tetragonal ZrNbCN (space group P4/mmm, No. 123); r²SCAN; average DOS within approximately ±0.2 eV of the Fermi level 0.348 states/eV per atom; avg. Fermi velocity v$_F$ 8.135 10⁵ m/s
RbSO2F (space group P2_1/m), -1% biaxial strain in the (001) plane; PBEsol; strain energy 0.966 meV/atom; avg. in-plane stress (+ = tension) -0.517 GPa
monoclinic SnGeSi$_{10}$ (space group Cm, No. 8), (100) plane strained biaxially by -1%; r²SCAN; unit-cell edge length a 6.812 Å; unit-cell edge length b 11.65 Å; cell parameter along the c axis 6.726 Å; crystallographic density D$_x$ 3.112 g/cc; nearest-neighbor distance averaged over all atoms 2.357 Å; shortest Sn–neighbor distance in the first coordination shell 2.530 Å
hexagonal Nb$_2$ZrC (space group P6$_3$/mmc, No. 194); r2SCAN+rVV10 (remark: doubtful: it includes the strain energy of another functional's geometry); ΔH$_f$ -0.37 eV atom⁻¹
MgZnAl4O8 (space group F-43m), +3.6% biaxial strain in the (001) plane, other dimensions held; rigid-ion Morse (force field); strain energy 32.01 meV/atom; avg. in-plane stress (+ = tension) 13.95 GPa
auricupride (Cu$_3$Au); PBEsol; average DOS within approximately ±0.2 eV of the Fermi level 0.274 states/eV per atom
rhombohedral TaCuAl$_{10}$ (space group R$\bar{3}$, No. 148), -1% strain applied along the [0001] axis; EAM (force field) (remark: doubtful: it relaxed to a cell whose proportions differ from the given one's by over 8%); V/N 16.4 Å³/atom
Mn2TiMoO7 (space group Cm); PBEsol; crystallographic density D$_x$ 4.236 g/cc; nearest-neighbor distance averaged over all atoms 1.849 Å; unit-cell edge length a 6.448 Å; unit-cell edge length b 8.733 Å; cell parameter along the c axis 5.203 Å; cell angle beta (conventional cell) 101.9 deg
monoclinic BiSbSe$_3$ (space group P2$_1$/m, No. 11); PBE+D3(BJ); energy difference ΔE with respect to the R3m arrangement having 33% dissimilar-atom pairs -3.987 meV/atom
monoclinic InGa$_5$N$_6$ (space group Cm, No. 8), (001) plane strained biaxially by -0.5%; HSE06@PBE; theoretical band gap 2.50 eV
monoclinic Na$_3$CuH$_4$O$_4$ (space group Cm, No. 8); PBEsol; mean distance between the copper site and the 8 closest atoms 2.350 Å
trigonal Cu$_2$InAlO$_4$ (space group P$\bar{3}$m1, No. 164), +2.4% strain applied along the [1$\bar{1}$00] axis; MACE-MPA-0+D3(BJ) (machine-learned potential) (remark: without LO-TO splitting); ω$_{max}$(Γ) 730 cm-1
rhombohedral InGa$_2$AlP$_4$ (space group R3m, No. 160); r²SCAN; unit-cell edge length a 3.937 Å; cell parameter along the c axis 77.47 Å; crystallographic density D$_x$ 3.882 g/cc; nearest-neighbor distance averaged over all atoms 2.389 Å
trigonal VSnS$_4$ (space group P3m1, No. 156), keeping the VSnSe$_4$ lattice; PBE+D3(BJ); nearest-neighbor distance averaged over all atoms 2.515 Å; mean distance between the sulfur site and the 3 closest atoms 2.516 Å
orthorhombic titanium orthosilicate (TiSiO$_4$) (space group Cmmm, No. 65), (010) plane strained biaxially by -1.5%; PBEsol (remark: without LO-TO splitting); ω$_{max}$(Γ) 878 cm-1
LuIn3 (space group Pm-3m); PBEsol; V/N 23.2 Å³/atom; vs measured: volume = 23.59 Å³/atom (diffraction)